| Crystal | Symmetry | System | Method | Remark | Result | measured |
|---|---|---|---|---|---|---|
| hexagonal YAgAs | P-6m2 | - | RPA@r2SCAN | - | formation enthalpy -0.8 eV/atom | - |
| In3GaB2As6 | P3m1 | - | LDA | doubtful: it includes the strain energy of another functional's geometry | formation enthalpy 0.1 eV/atom | - |
| cubic InNiSn | F-43m | - | LDA | - | formation enthalpy -0.2 eV/atom | - |
| monoclinic Y6Ge3Se2S | C2/m | +0.75% biaxial strain in the (001) plane | SevenNet-l3i5 (machine-learned potential) | - | mean atomic volume 25 Å³/atom | - |
| tetragonal Sn2SSe | I41/amd | - | SCAN | - | mean atomic volume 26 Å³/atom | - |
| tetragonal InGaAl2N4 | P-42m | +0.8% biaxial strain in the (110) plane | PBEsol | - | strain energy per atom 1.651 meV atom⁻¹; half-trace of the in-plane stress tensor (compression negative) 2.921 GPa | - |
| monoclinic AuAlS2 | C2/c | +1.5% biaxial strain in the (001) plane, other dimensions held | r2SCAN | - | static dielectric constant 13 | - |
| hexagonal HfCuIn | P63/mmc | - | r2SCAN | - | mean atomic volume 18 Å³/atom | - |
| cubic strontium hexafluorogermanate (SrGeF6) | Fm-3m | -1.2% biaxial strain in the (111) plane | r2SCAN+SOC | - | mean atomic volume 18 Å³/atom | - |
| Ba2Cu3S5 | Cmmm | - | optB86b-vdW | - | density of electronic states g(E) within roughly 0.2 eV on either side of the Fermi level 0.329 states/eV per atom | - |
| trigonal MgZn5Te6 | P3m1 | +1.6% biaxial strain in the (10-10) plane, other dimensions held | r2SCAN | without LO-TO splitting | highest phonon wavenumber at q = 0 (without LO–TO splitting) 275 cm⁻¹ | - |
| B19 TiAu | - | +1% biaxial strain in the (001) plane | HSE06 | - | magnetization M 0.7 μ_B/atom | - |
| tetragonal NaLiIn2Se4 | I-4 | - | r2SCAN | - | mean atomic volume 29 Å³/atom | - |
| monoclinic tricalcium tungstate (Ca3WO6) | C2/m | - | PBEsol | without LO-TO splitting | highest phonon wavenumber at q = 0 (without LO–TO splitting) 808 cm⁻¹ | Ca3WO6 (P21/c): highest zone-centre phonon 811 cm⁻¹ (powder, Raman) |
| tetragonal MgBeGe2P4 | I-4 | - | PBEsol | - | elastic Debye temperature θ_D 447.9 K | - |
| Hf4ON | Cmmm | - | HSE06 | - | theoretical E_gap 0.0 eV | - |